Simulation summary

| Crystal | Symmetry | Case | Theory | Remark | Result | measured |
|---|---|---|---|---|---|---|
| chalcopyrite copper indium disulfide | I-42d | biaxially strained by -3% in the (100) plane, cell otherwise fixed | DFT-HSE06 | - | computed band-gap energy 1.41 eV | unstrained CuInS2 (chalcopyrite, I-42d): band gap = 1.55 eV (single crystal, 4.2 K, photoluminescence) |
| Zr5C2N3 | P-6m2 | - | DFT-r2SCAN | - | 300 K lattice-scattering resistivity in the basal plane 83.97 micro-ohm cm; phonon-limited resistivity along the c axis at 300 K 39.65 micro-ohm cm; electron-phonon mass enhancement parameter λ 0.764; electronic mean free path at T = 300 K 2.989 nm | - |
| TlRhNbLi | F-43m | - | RPA@r2SCAN | - | formation enthalpy -0.22 eV/atom | - |
| Sn2HfS4Se2 | Cm | biaxially strained by +2.4% in the (001) plane, cell otherwise fixed | rVV10 | - | E(ε) − E(0) 11.11 meV per atom; mean in-plane stress σ∥ (positive = tensile) 2.821 GPa | - |
| KAgC2 | P42/mmc | - | DFT-r2SCAN | - | lowest zone-centre optic mode frequency (negative when imaginary) 31.31 1/cm | - |
| InAsS4 | I-4 | - | DFT-PBEsol | - | lowest zone-centre optic mode frequency (negative when imaginary) 68.21 1/cm; average high-frequency dielectric constant 6.423; static refractive index n(0) averaged over directions 2.534; birefringence Δn (ne − no) 0.093 | - |
| ScTi2TaO8 | I-4m2 | - | PET-OMat-S+D3(BJ) (machine-learned potential) | without LO-TO splitting | highest Γ-point phonon frequency 929 1/cm | - |
| zinc-blende cadmium(II) telluride | - | shear strain of +2.25% between the [110] and [001] directions | DFT-PBEsol | - | E(ε) − E(0) 1.070 meV per atom; shear stress τ 0.444 GPa | - |
| Mo4TiSc | F-43m | fixed ScHfMo4 cell | DFT-r2SCAN | - | avg. NN distance rNN 2.823 Å; average Ti-site bond length (16 nearest neighbors) 3.167 Å | - |
| Fr6Te2SeS | P3 | - | DFT-PBEsol | - | static dielectric constant ε0 8.6 | - |
| SnCs2Cl4Br2 | I4/mmm | - | PBEsol+D3(BJ)-ATM | - | volume 29.9 A^3/atom | - |
| gray antimony (Sb) | - | shear strain of +3.38% between the [1-100] and [0001] directions | PET-OMAD-S (machine-learned potential) | - | lowest zone-centre optic mode frequency (negative when imaginary) 83.76 1/cm | - |
| PtBa4P | P2/m | - | DFT-HSE06 | - | ΘD (elastic) 98.22 K | - |
| BiInS3 | Cmc21 | - | rVV10 | - | formation enthalpy -0.56 eV/atom | - |
| AgLuO | P4/nmm | - | BLYP | - | near-Fermi-level density of states (DOS, window half-width ≈ 0.2 eV) 0.187 states/eV per atom | - |
| K4Br3Cl | Imm2 | - | DFT-PBEsol | - | formation enthalpy -1.83 eV/atom | - |